DFT results

r2SCAN+rVV10 predicts that C5H8BrIN2OS [P-1] has a volume of 12.8 Å3/atom. Experiment gives it a volume of 13.41 Å³/atom (294 K, diffraction).
r2SCAN+rVV10 gives In8SnBi6 [R-3, No. 148] a partial DOS of In 5s states at E_F per eV and In atom of 0.16, a partial DOS of In 5p states at E_F per eV and In atom of 0.26, a partial DOS of Sn 5s states at E_F per eV and Sn atom of 0.070, a partial DOS of Sn 5p states at E_F per eV and Sn atom of 0.54, a partial DOS of Bi 6s states at E_F per eV and Bi atom of 0.050 and a partial DOS of Bi 6p states at E_F per eV and Bi atom of 0.35.